Computed values

## tetragonal RbCrF₄ (space group P4/mbm)
r²SCAN+U results
maximum local moment m_max: 2.37 μ_B
magnetic polarization J: 0.00 T
energy of the lowest non-ferromagnetic order relative to the ferromagnetic state: -9 meV per magnetic atom

## calcite-type FeBO₃
DFT (r2SCAN) results
maximum local moment m_max: 3.94 μ_B
magnetic polarization J: 0.00 T
energy of the lowest non-ferromagnetic order relative to the ferromagnetic state: -164.6 meV per magnetic atom
experiment: ordered moment = 4.7 μB (for Fe, at 77 K), saturation magnetisation = 0.0115 T (300 K, weak ferromagnetic moment)

## orthorhombic SrLaNiO₄ (space group Cmmm)
r²SCAN+U results
remark: the magnetic order is undecided
maximum local moment m_max: 1.47 μ_B
magnetic polarization J: 0.13 T
energy of the lowest non-ferromagnetic order relative to the ferromagnetic state: 0.0 meV per magnetic atom

## orthorhombic NaCuFe₂S₄ (space group Pmn2₁)
DFT (r2SCAN) results
maximum local moment m_max: 3.37 μ_B
magnetic polarization J: 0.00 T
energy of the lowest non-ferromagnetic order relative to the ferromagnetic state: -490 meV per magnetic atom

## orthorhombic EuIr₄Al (space group Cmmm)
DFT (r2SCAN) results
maximum local moment m_max: 6.56 μ_B
magnetic polarization J: 0.61 T
spin polarization ratio at the Fermi energy (absolute value): 18 %
energy of the lowest non-ferromagnetic order relative to the ferromagnetic state: 32 meV per magnetic atom

## rhombohedral LiMoN₂ (space group R3m)
DFT (r2SCAN) results
remark: the magnetic order is undecided
maximum local moment m_max: 0.10 μ_B
magnetic polarization J: 0.08 T
spin polarization ratio at the Fermi energy (absolute value): 29 %
energy of the lowest non-ferromagnetic order relative to the ferromagnetic state: 3 meV per magnetic atom

## monoclinic FeF₂ (space group C2/m)
DFT (r2SCAN) results
maximum local moment m_max: 3.49 μ_B
magnetic polarization J: 0.00 T
experiment: FeF2 (P42/mnm): ordered moment = 4 μB (for Fe, 23 K); FeF2 (amorphous): saturation moment per atom = 1.3 μB (film, approximate; saturated at high field, below 21 K, magnetization)

## tetragonal Gd₃Ta₂N₆ (space group I4/mmm)
DFT (r2SCAN) results
maximum local moment m_max: 6.93 μ_B
magnetic polarization J: 0.00 T
spin polarization ratio at the Fermi energy (absolute value): 0.0 %
energy of the lowest non-ferromagnetic order relative to the ferromagnetic state: -2 meV per magnetic atom